{"formula": "HgCdS₂", "sg": "P4̄m2, tetragonal", "xc": "r2SCAN", "average volume per atom [Å^3/atom]": 25.7}
{"formula": "Li₂AgCuO₂", "sg": "Fmmm, orthorhombic", "xc": "r2SCAN", "average volume per atom [Å^3/atom]": 12.2}
{"formula": "GdFe₂Ge₂", "sg": "I4/mmm, tetragonal", "xc": "r2SCAN", "average volume per atom [Å^3/atom]": 16.9}
{"formula": "VGa", "sg": "P4/mmm, tetragonal", "case": "no spin", "xc": "r2SCAN", "average volume per atom [Å^3/atom]": 13.7}
{"formula": "anhydrous beryllium sulfate", "sg": "P4̄3n, cubic", "xc": "r2SCAN", "average volume per atom [Å^3/atom]": 14.5, "measured": "BeSO4 (I-4): volume = 11.59 Å³/atom (diffraction)"}
{"formula": "Ba2SrI6", "sg": "P-3", "xc": "r2SCAN+rVV10", "average volume per atom [Å^3/atom]": 41.4}
{"formula": "TaVB2", "sg": "Amm2", "xc": "r2SCAN", "average volume per atom [Å^3/atom]": 10.2}
{"formula": "K₃La₃Te₂S₄", "sg": "R3̄m, rhombohedral", "xc": "r2SCAN+rVV10", "average volume per atom [Å^3/atom]": 31.7}
{"formula": "caesium hexafluoroarsenate", "sg": "R3̄, rhombohedral", "xc": "r2SCAN", "average volume per atom [Å^3/atom]": 17.0}
{"formula": "HfTa₄B₄C", "sg": "Immm, orthorhombic", "xc": "PBE", "average volume per atom [Å^3/atom]": 11.7}
{"formula": "YOs₂Si₂", "sg": "I4/mmm, tetragonal", "xc": "r2SCAN", "average volume per atom [Å^3/atom]": 16.7}
{"formula": "cubic elpasolite Cs2NaLaBr6", "sg": "Fm-3m", "xc": "r2SCAN", "average volume per atom [Å^3/atom]": 39.0}
{"formula": "NaTmO₂", "sg": "C2/c, monoclinic", "xc": "r2SCAN", "average volume per atom [Å^3/atom]": 12.9}
{"formula": "TlLuSe₂", "sg": "P3̄m1, trigonal", "xc": "r2SCAN+rVV10", "average volume per atom [Å^3/atom]": 27.8}
{"formula": "BaMg2As2", "sg": "I4/mmm", "xc": "r2SCAN", "average volume per atom [Å^3/atom]": 25.9}
{"formula": "Na5AgBi2", "sg": "Pmmn", "xc": "r2SCAN+rVV10", "average volume per atom [Å^3/atom]": 28.2}